Computed values

Formula, Symmetry, System, Method, Volume [Å³/atom], experimental value
hexagonal diamond silicon, -, -1% isotropic strain within the (11-20) plane, GGA-PBEsol, 20, "unstrained Si (Fd-3m): volume = 20.02 Å³/atom (300 K, diffraction)"
Ta2IrAl3, P63/mmc, -, HSE, 15, -
Ba2MgS2I2, #139, -, PET-OMat-S+D3(BJ) (machine-learned potential), 31, -
orthorhombic molybdenum monoboride, -, -, LAK, 11, MoB (I41/amd): volume = 10.23 Å³/atom (diffraction)
tantalum rhenium molybdenum phosphide TaReMoP3, #8, -, GGA-PBEsol, 14, -
strontium calcium oxide SrCaO2, #123, at 4 gigapascals, rigid-ion Morse (force field), 15, -
In5P2As3, #119, -, r2SCAN+D4, 27, -
MgZnCdSnSe4, #82, -, HSE, 29, -
PdAuNi2Sn8 intermetallic, #139, -, TM, 21, -
CSi3, #160, -, LDA, 14, -
ZrSSe, #156, -, rev-vdW-DF2, 24, -
boron monoselenide, #166, -, rev-vdW-DF2, 16, -